- MgZn2SeTe2 [P3m1]: PBEsol elastic tensor component C13 30.39 GPa, elastic tensor component C33 90.75 GPa, elastic tensor component C44 15.78 GPa, VRH Poisson's ratio 0.323, vL (polycrystal) 3.872 km s⁻¹, shear sound speed (polycrystalline) 1.982 km s⁻¹
- tetragonal GaMoHf [I4mm]: HSE06 elastic tensor component C13 111.8 GPa, elastic tensor component C33 239.5 GPa, elastic tensor component C44 77.79 GPa, VRH Poisson's ratio 0.297, vL (polycrystal) 4.890 km s⁻¹, shear sound speed (polycrystalline) 2.626 km s⁻¹
- tetragonal AlAu2Cd [P4/mmm]: PBEsol elastic tensor component C13 117.1 GPa, elastic tensor component C33 189.6 GPa, elastic tensor component C44 41.57 GPa, VRH Poisson's ratio 0.422, vL (polycrystal) 3.415 km s⁻¹, shear sound speed (polycrystalline) 1.253 km s⁻¹
- tetragonal Cu2IrHf [P4/mmm]: PBEsol elastic tensor component C13 155.2 GPa, elastic tensor component C33 224.4 GPa, elastic tensor component C44 81.54 GPa, Drude plasma energy ħω_p averaged over directions 4.684 eV, in-plane Drude plasma frequency 5.234 eV, intraband plasma energy for polarisation parallel to the c axis 3.322 eV
- V2IrC [R3m]: PBEsol elastic tensor component C13 173.2 GPa, elastic tensor component C33 582.3 GPa, elastic tensor component C44 139.2 GPa, Drude plasma energy ħω_p averaged over directions 4.189 eV, in-plane Drude plasma frequency 4.682 eV, intraband plasma energy for polarisation parallel to the c axis 2.966 eV
- NaLiNb2S4 [P-3m1]: LDA elastic tensor component C13 44.49 GPa, elastic tensor component C33 145.4 GPa, elastic tensor component C44 52.37 GPa, VRH Poisson's ratio 0.228, vL (polycrystal) 6.216 km s⁻¹, shear sound speed (polycrystalline) 3.690 km s⁻¹
- hexagonal CaBaOSe [P6_3mc]: BEEF-vdW elastic tensor component C13 31.44 GPa, elastic tensor component C33 58.71 GPa, elastic tensor component C44 21.78 GPa, VRH Poisson's ratio 0.313, vL (polycrystal) 4.017 km s⁻¹, shear sound speed (polycrystalline) 2.095 km s⁻¹
- tetragonal MgBa2 [I4/mmm]: HSE06 elastic tensor component C13 8.54 GPa, elastic tensor component C33 17.58 GPa, elastic tensor component C44 10.28 GPa, VRH Poisson's ratio 0.223, vL (polycrystal) 2.675 km s⁻¹, shear sound speed (polycrystalline) 1.597 km s⁻¹
- Ru: LDA elastic tensor component C13 206.0 GPa, elastic tensor component C33 753.0 GPa, elastic tensor component C44 218.0 GPa, VRH Poisson's ratio 0.243, vL (polycrystal) 7.262 km s⁻¹, shear sound speed (polycrystalline) 4.230 km s⁻¹; vs experiment: C13 168.2 GPa (hcp), C33 640.5 GPa, C44 181 GPa (hcp, 300 K), Poisson's ratio 0.25 (hcp), longitudinal speed of sound 6534 m/s (hcp), transverse speed of sound 3.74 km/s (hcp)
- MgHfGa2 [P4/mmm]: SOGGA elastic tensor component C13 66.15 GPa, elastic tensor component C33 189.3 GPa, elastic tensor component C44 68.43 GPa, VRH Poisson's ratio 0.230, vL (polycrystal) 4.707 km s⁻¹, shear sound speed (polycrystalline) 2.788 km s⁻¹
- Li2SnI6 [R-3]: rVV10 elastic tensor component C13 9.57 GPa, elastic tensor component C33 26.96 GPa, elastic tensor component C44 5.92 GPa, VRH Poisson's ratio 0.293
- tetragonal Sc2CdS4 [P-42m]: HSE06 elastic tensor component C13 25.55 GPa, elastic tensor component C33 37.57 GPa, elastic tensor component C44 16.29 GPa, VRH Poisson's ratio 0.330, vL (polycrystal) 4.033 km s⁻¹, shear sound speed (polycrystalline) 2.030 km s⁻¹
- tetragonal Zn2CdMg2Se5 [I-4m2]: PBEsol elastic tensor component C13 46.87 GPa, elastic tensor component C33 72.13 GPa, elastic tensor component C44 25.98 GPa, VRH Poisson's ratio 0.343, vL (polycrystal) 4.187 km s⁻¹, shear sound speed (polycrystalline) 2.046 km s⁻¹
- tetragonal Ga2ZnZr [P4/mmm]: PBEsol elastic tensor component C13 66.95 GPa, elastic tensor component C33 219.2 GPa, elastic tensor component C44 70.38 GPa, VRH Poisson's ratio 0.238, vL (polycrystal) 5.258 km s⁻¹, shear sound speed (polycrystalline) 3.082 km s⁻¹
- hexagonal CuSc6P2 [P-62m]: PBEsol elastic tensor component C13 59.69 GPa, elastic tensor component C33 121.6 GPa, elastic tensor component C44 61.36 GPa, maximum atom-resolved spin moment 0.094 μ_B, VRH Poisson's ratio 0.273, vL (polycrystal) 6.259 km s⁻¹
- tetragonal In2SeBr4 [I4/mmm]: PBEsol elastic tensor component C13 10.77 GPa, elastic tensor component C33 22.15 GPa, elastic tensor component C44 6.37 GPa, VRH Poisson's ratio 0.303, vL (polycrystal) 2.340 km s⁻¹, shear sound speed (polycrystalline) 1.244 km s⁻¹
- rhombohedral AlZnAsSe [R3m]: PBEsol elastic tensor component C13 37.60 GPa, elastic tensor component C33 129.4 GPa, elastic tensor component C44 30.04 GPa, VRH Poisson's ratio 0.284, vL (polycrystal) 5.007 km s⁻¹, shear sound speed (polycrystalline) 2.750 km s⁻¹
- tetragonal AuCs2H5 [I4mm]: PBEsol+D3 elastic tensor component C13 10.37 GPa, elastic tensor component C33 20.66 GPa, elastic tensor component C44 5.51 GPa, VRH Poisson's ratio 0.329, vL (polycrystal) 2.128 km s⁻¹, shear sound speed (polycrystalline) 1.074 km s⁻¹
- tetragonal SnCuTi2 [P4/mmm]: PBEsol elastic tensor component C13 108.5 GPa, elastic tensor component C33 199.8 GPa, elastic tensor component C44 100.2 GPa, VRH Poisson's ratio 0.315, vL (polycrystal) 5.309 km s⁻¹, shear sound speed (polycrystalline) 2.760 km s⁻¹
- tetragonal NiCoLaP2 [I-4m2]: PBEsol elastic tensor component C13 106.8 GPa, elastic tensor component C33 104.9 GPa, elastic tensor component C44 72.50 GPa, maximum atom-resolved spin moment 0.668 μ_B, VRH Poisson's ratio 0.325, vL (polycrystal) 5.085 km s⁻¹
- tetragonal K2TeCl4 [I4/mmm]: PBEsol elastic tensor component C13 4.80 GPa, elastic tensor component C33 19.60 GPa, elastic tensor component C44 4.49 GPa, VRH Poisson's ratio 0.274, vL (polycrystal) 2.765 km s⁻¹, shear sound speed (polycrystalline) 1.543 km s⁻¹
- tetragonal KFr2AsH2F4 [I4/mmm]: PBEsol elastic tensor component C13 14.08 GPa, elastic tensor component C33 44.95 GPa, elastic tensor component C44 12.31 GPa, VRH Poisson's ratio 0.273, vL (polycrystal) 3.033 km s⁻¹, shear sound speed (polycrystalline) 1.695 km s⁻¹
- FrKI2 [R-3m]: BEEF-vdW elastic tensor component C13 7.50 GPa, elastic tensor component C33 14.29 GPa, elastic tensor component C44 7.55 GPa, VRH Poisson's ratio 0.281, vL (polycrystal) 2.033 km s⁻¹, shear sound speed (polycrystalline) 1.122 km s⁻¹
- tetragonal MoGaO4F [P4/nmm]: HSE12s elastic tensor component C13 64.73 GPa, elastic tensor component C33 116.0 GPa, elastic tensor component C44 41.37 GPa, VRH Poisson's ratio 0.293, vL (polycrystal) 6.198 km s⁻¹, shear sound speed (polycrystalline) 3.353 km s⁻¹
- tetragonal HgZn2BeTe4 [P-42m]: PBEsol elastic tensor component C13 39.91 GPa, elastic tensor component C33 69.90 GPa, elastic tensor component C44 30.19 GPa, VRH Poisson's ratio 0.301, vL (polycrystal) 3.573 km s⁻¹, shear sound speed (polycrystalline) 1.907 km s⁻¹
- trigonal Be2LiKAs2 [P-3m1]: PBEsol elastic tensor component C13 21.92 GPa, elastic tensor component C33 26.73 GPa, elastic tensor component C44 23.43 GPa, VRH Poisson's ratio 0.187, vL (polycrystal) 5.021 km s⁻¹, shear sound speed (polycrystalline) 3.115 km s⁻¹
- rhombohedral SnPt2Ti2Si [R3m]: PBEsol elastic tensor component C13 111.0 GPa, elastic tensor component C33 269.4 GPa, elastic tensor component C44 61.81 GPa, VRH Poisson's ratio 0.321, vL (polycrystal) 5.091 km s⁻¹, shear sound speed (polycrystalline) 2.616 km s⁻¹
- trigonal Al4P2AsSb [P3m1]: PBEsol elastic tensor component C13 37.00 GPa, elastic tensor component C33 147.6 GPa, elastic tensor component C44 29.43 GPa, VRH Poisson's ratio 0.280, Vickers hardness predicted by an empirical model 5.620 GPa, vL (polycrystal) 6.066 km s⁻¹
- trigonal Sr3SSe2 [P-3m1]: PBEsol elastic tensor component C13 32.56 GPa, elastic tensor component C33 78.32 GPa, elastic tensor component C44 39.53 GPa, VRH Poisson's ratio 0.234, vL (polycrystal) 4.511 km s⁻¹, shear sound speed (polycrystalline) 2.657 km s⁻¹
- tetragonal ordered NaBr0.2I0.8 [I4/mmm]: PBEsol elastic tensor component C13 7.86 GPa, elastic tensor component C33 37.17 GPa, elastic tensor component C44 7.16 GPa, VRH Poisson's ratio 0.270, vL (polycrystal) 2.865 km s⁻¹, shear sound speed (polycrystalline) 1.609 km s⁻¹
- rhombohedral AgBa2As [R-3m]: PBEsol elastic tensor component C13 17.70 GPa, elastic tensor component C33 25.22 GPa, elastic tensor component C44 16.50 GPa, VRH Poisson's ratio 0.280, vL (polycrystal) 2.769 km s⁻¹, shear sound speed (polycrystalline) 1.531 km s⁻¹
- tetragonal MnV2 [I4/mmm]: PBEsol elastic tensor component C13 146.4 GPa, elastic tensor component C33 409.1 GPa, elastic tensor component C44 92.81 GPa, VRH Poisson's ratio 0.304, vL (polycrystal) 7.270 km s⁻¹, shear sound speed (polycrystalline) 3.856 km s⁻¹